## La2CuSiN4 (P4mm, no. 99)
DFT-r2SCAN results
net moment: 0.00 μB per atom

## intermetallic Co4Al (I4/m, no. 87)
DFT-r2SCAN results
largest atomic moment: 1.73 μB
magnetisation: 1.34 T
size of the spin polarisation at Fermi level: 51 %
lead of parallel spins over the best other order: 100 meV per magnetic atom

## BiNiO2F (P4mm)
DFT-HSE06 results
calculated least direct gap: 2.59 eV

## scandium cobalt tin germanide (Sc3Co3SnGe2) (P-62m, no. 189)
DFT-r2SCAN results
density: 6.46 g/cm³
energy above competing phases: 50 meV/atom
cohesive energy: 4.71 eV/atom
states at Fermi level: 0.31 per eV per atom

## copper tin tantalum telluride (Cu2SnTaTe5) (P-1, no. 2)
r²SCAN+rVV10 results
net moment: 0.00 μB per atom

## intermetallic Fe2TiGa (I4/mmm, no. 139)
DFT-r2SCAN results
energy of formation: -0.20 eV per atom

## intermetallic CoRu2 (P-3m1, no. 164), double counting: fixed, bands: pbesol, kelvin: 600
PBEsol+DMFT at 600 K with a fixed double counting, paramagnetic results
paramagnet's gap by DMFT: 0.0 eV
mass enhancement by DMFT: 1.96
electronic heat capacity coefficient γ by DMFT, per formula unit: 24.4 mJ/(mol K²)
paramagnet's largest lasting local moment along one axis by DMFT: 0.89 μB
largest instantaneous local moment along one axis by DMFT: 1.67 μB

## yttrium iron germanide (YFe2Ge2) (I4/mmm, no. 139), NM calculation
DFT-r2SCAN results
calculated band gap: 0.00 eV
experiment: YFe2Ge2 (ThCr2Si2 type, I4/mmm): band gap = 0 eV (a metal, no gap)

## manganese iron scandium oxide (MnFeSc2O6) (Pmn21, no. 31)
r²SCAN+U results
energy of formation: -2.90 eV per atom

## intermetallic FeRhAl2 (P4/mmm, no. 123)
DFT-PBEsol results
volume: 12.3 Å³ per atom

## palladium carbide (Pd2C) (Pnnm, no. 58)
DFT-r2SCAN results
volume: 12.5 Å³ per atom

## SrCaFe2As3P (Pm, no. 6)
DFT-r2SCAN results
largest atomic moment: 2.76 μB
magnetisation: 0.00 T
size of the spin polarisation at Fermi level: 0.00 %
lead of parallel spins over the best other order: -273 meV per magnetic atom

## tungsten sulfide (W2S5) (P3, no. 143)
r²SCAN+rVV10 results
energy of formation: -0.77 eV per atom

## RbNa(NO3)2 (I-42d, no. 122)
DFT-r2SCAN results
density: 2.32 g/cm³
energy above competing phases: 52 meV/atom
cohesive energy: 3.82 eV/atom

## Cr2Mo4O9 (P-3c1), transition: Néel
HSE06 fit to orders, Monte Carlo results
Néel temperature by the fit to orders in HSE06: 1065 K

## Ba3V4Ag3 (P-1)
DFT-r2SCAN results
largest atomic moment: 1.03 μB
magnetisation: 0.00 T
size of the spin polarisation at Fermi level: 0.00 %

## orthorhombic copper metagermanate (Pmma, no. 51)
r²SCAN+U+rVV10 results
bulk modulus: 66 GPa
experiment: bulk modulus = 40 GPa (energy-dispersive synchrotron X-ray diffraction)

## La2MgSiO6 (R-3, no. 148)
r²SCANh results
volume: 11.0 Å³ per atom

## NiPd3Cu2 (Cmmm)
DFT-PBEsol results
energy of formation: -0.04 eV per atom

## PrB2O4Cl (P-1, no. 2)
r²SCAN+rVV10 results
bulk modulus: 87 GPa

## barium zirconium oxide (BaZrO2) (I4/mmm, no. 139)
DFT-r2SCAN results
density: 5.51 g/cm³
energy above competing phases: 151 meV/atom
cohesive energy: 6.20 eV/atom
states at Fermi level: 0.27 per eV per atom

## Ba2ZrO4 (P21/c)
DFT-r2SCAN results
energy of formation: -3.34 eV per atom

## vanadium(II) oxide (P63/mmc, no. 194)
r²SCAN+U results
largest atomic moment: 2.11 μB
magnetisation: 0.00 T
lead of parallel spins over the best other order: -508 meV per magnetic atom

## gallium ruthenium niobium oxide (GaRuNbO6) (P312, no. 149)
DFT-r2SCAN results
net moment: 0.00 μB per atom

## cobalt boride (Co3B2) (Pnnm, no. 58)
DFT-r2SCAN results
energy of formation: -0.18 eV per atom

## BeGe2P2 (F222)
r²SCAN+rVV10 results
energy of formation: -0.24 eV per atom

## NiPd2O5 (P-3)
r²SCAN+U results
calculated least direct gap: 0.39 eV

## zinc hafnium molybdenum oxide (ZnHfMoO6) (P2/c, no. 13)
DFT-r2SCAN results
calculated band gap: 2.65 eV

## lutetium niobium oxide (LuNbO3) (Pbca, no. 61)
r²SCAN+rVV10 results
volume: 12.2 Å³ per atom

## yttrium manganese oxide (Y3MnO6) (P2/c, no. 13)
r²SCAN+U results
net moment: 0.00 μB per atom

## (10-1)-oriented K6PbMgSc4S12 surface (P2/m, no. 10)
DFT-r2SCAN results
remark: may be polar
surface energy: 0.37 J/m²

## Cu3(PO4)2 (P21/c)
DFT-r2SCAN results
volume: 11.1 Å³ per atom
experiment: Cu3(PO4)2 (P-1): volume = 10.82 Å³/atom (diffraction)